Simulation summary

## SrCa2V2O8 (R-3m)
r²SCAN results
hole mass (in the ab plane): 1.9 m_e
hole mass (along c): 12 m_e

## rhombohedral Mg2Sr2Ba3 (R-3m, #166)
r²SCAN results
shear modulus: 7.5 GPa
Young's modulus: 18.9 GPa
Poisson ratio: 0.26
density: 3.18 g/cm³
hydrostatic bulk modulus: 13.0 GPa
universal anisotropy index: 1.0

## SrNiCu2 (R-3m)
r²SCAN results
field gradient Vzz (Sr): -9.19 ×10²¹ V/m²
field gradient's asymmetry (Sr): 0.00
quadrupole coupling size (Sr): 67.8 MHz
highest NQR line (Sr): 11.3 MHz
field gradient Vzz (Ni): 0.96 ×10²¹ V/m²
field gradient's asymmetry (Ni): 0.00

## monoclinic Mo2Cs2O7 (C2/m, #12)
r2SCAN+rVV10 results
formation energy: -2.21 eV/atom
experiment: Mo2Cs2O7 (alpha, monoclinic, P21/c): formation enthalpy = -2302 kJ/mol (powder, 298.15 K, solution calorimetry)

## cubic MoLiCs2F6 (Fm-3m, #225)
r2SCAN+U results
largest spin moment within a sphere: 1.77 μB

## monoclinic YCa2NaCl8 (P2/m, #10)
r2SCAN+rVV10 results
hole mass (at 7° from [10−1]): 4.4 m_e
hole mass (at 4° from [101]): 11 m_e
hole mass (along b): 41 m_e

## monoclinic U2KRb3Te6 (C2/m, #12)
r2SCAN+rVV10 shifted to the HSE06 gap results
refractive index at 589 nm (at 16° from c): 2.36
refractive index at 589 nm (along b): 2.76
refractive index at 589 nm (at 33° from a): 2.76

## monoclinic ScCsH2As2O8 (P21/c, #14)
r²SCAN results
electron effective mass: 0.57 m_e